Calculated properties

Task: estimate the DFT (r2SCAN) result for D022 Ni3V in No. 139.
Answer: 300 K lattice-scattering resistivity in the basal plane 13.93 uOhm cm, c-axis electron-phonon resistivity at room temperature 12.91 uOhm cm, λ_ep 0.188 and electron MFP at room temperature 9.763 nm

Task: estimate the MACE-MPA-0 (machine-learned potential) result for Ti2WNi in Fm-3m (remark: without LO-TO splitting).
Answer: highest phonon wavenumber at q = 0 (without LO–TO splitting) 195 cm^-1

Q: What does rVV10 give for AgNCO in Cmcm (-0.8% biaxial strain in the (010) plane)?
A: The E_strained − E_unstrained is 0.192 meV per atom and the mean in-plane stress σ_∥ (positive = tensile) is -0.255 GPa.

Task: estimate the AM05 result for MgNaRbO2 in No. 15 (biaxially strained by -1.5% in the (001) plane).
Answer: E_strained − E_unstrained 2.034 meV per atom and mean in-plane stress σ_∥ (positive = tensile) -1.405 GPa

Q: What does DFT (r2SCAN) give for Al4InZn3La2 in No. 38?
A: The density of states within about 0.2 eV of the Fermi energy is 0.236 states/eV per atom, the Voigt–Reuss–Hill shear modulus is 41.29 GPa, the polycrystalline Young's modulus (Hill) is 104.8 GPa, the Hill-averaged Poisson ratio is 0.269, the longitudinal sound speed in the polycrystalline material is 4.841 km/s and the shear sound speed (polycrystalline) is 2.723 km/s.

Q: What does OFR2 give for GaNb2Hf2 in No. 139?
A: The volume is 18.4 Å³ per atom.

Q: What does DFT-PBEsol give for ordered MgS0.25Te0.75 in No. 160?
A: The volume is 30.4 Å³ per atom.

Task: estimate the hybrid DFT (HSE06) result for B2PSb in R3m (+4.5% biaxial strain in the (0001) plane, other dimensions held).
Answer: calculated lowest direct bandgap 1.519 eV

Task: estimate the DFT (r2SCAN) result for ZrFe2Ga in Fm-3m.
Answer: density ρ 7.606 g/cm³, nearest-neighbor distance averaged over all atoms 2.684 Å, lattice parameter along the a axis 6.198 Å and avg. NN distance at the Zr site (8 neighbors) 2.684 Å

Task: estimate the Tersoff (force field) result for BeO in No. 176 (at 4.5 GPa).
Answer: volume 9.1 Å³ per atom
Experiment gives BeO (P63mc) at ambient pressure a volume of 6.90 Å³/atom (diffraction).

Task: estimate the hybrid DFT (HSE06) result for PdHf2Si2 in No. 71 (at 1.5 GPa).
Answer: density of states within about 0.2 eV of the Fermi energy 0.397 states/eV per atom

Q: What does r2SCAN+SOC give for AgCd in No. 141 (at the lattice parameters of AuAg)?
A: The density of states within about 0.2 eV of the Fermi energy is 0.267 states/eV per atom and the average electron speed at the Fermi level is 14.15 10⁵ m/s.

Task: estimate the HISS result for YCd2BiO6 in R3.
Answer: wavenumber of the lowest-lying optical phonon at the Brillouin zone centre (negative if imaginary) 94.41 cm^-1

Q: What does DFT (r2SCAN) give for chalcopyrite ZnSnAs2 in I-42d (+1% biaxial strain in the (001) plane, other dimensions held)?
A: The calculated lowest direct bandgap is 0.203 eV.
In the lab, unstrained ZnSnAs2 (I-42d) shows a band gap of 0.7 eV (polycrystal, thermal gap from Arrhenius slope of high-temperature conductivity).

Task: estimate the DFT-PBEsol result for NiCoY2B2N2 in No. 115.
Answer: elastic stiffness c33 380.7 GPa, elastic stiffness c44 114.4 GPa, Hill-averaged Poisson ratio 0.263, longitudinal sound speed in the polycrystalline material 7.420 km/s, shear sound speed (polycrystalline) 4.208 km/s and θ_D from the mean sound velocity 625.6 K

Task: estimate the GAM result for PdRu2Si2 in No. 127.
Answer: formation enthalpy -0.90 eV atom⁻¹

Q: What does GW (G₀W₀@LDA) give for GeSi2 in No. 164 ((0001) in-plane biaxial strain of +3%, no out-of-plane cell relaxation)?
A: The calculated lowest direct bandgap is 0.918 eV.

Q: What does DFT (LDA) give for RbCrS2 in R3m?
A: The effective mass of electrons is 0.78 mₑ.

Task: estimate the PET-OMat-S (machine-learned potential) result for NiMnYGe2 in No. 22.
Answer: volume 16.8 Å³ per atom

Q: What does PET-OMAD-S (machine-learned potential) give for Pd3Ti in No. 139?
A: The formation enthalpy is -0.65 eV atom⁻¹.
Measurements on Pd3Ti (P63/mmc) find a formation enthalpy of -260 kJ/mol.

Task: estimate the DFT-PBEsol result for Al3Pt4W in No. 123.
Answer: wavenumber of the lowest-lying optical phonon at the Brillouin zone centre (negative if imaginary) 38.71 cm^-1

Q: What does DFT (r2SCAN) give for Ga2CaSiN4 in No. 121 (at 6 GPa) (remark: doubtful: two programs disagree under PBEsol)?
A: The refractive index difference n_e − n_o is -0.067.

Task: estimate the PET-OMAD-S (machine-learned potential) result for GaAgO2 in No. 122 (remark: doubtful: the cell is unstable against strain in DFT).
Answer: elastic stiffness c44 15.62 GPa, Hill-averaged Poisson ratio 0.425, longitudinal sound speed in the polycrystalline material 4.569 km/s, shear sound speed (polycrystalline) 1.652 km/s and θ_D from the mean sound velocity 235.2 K

Q: What does OFR2 give for WTa2CO2 in No. 38 (remark: doubtful: it includes the strain energy of another functional's geometry)?
A: The formation enthalpy is -0.98 eV atom⁻¹.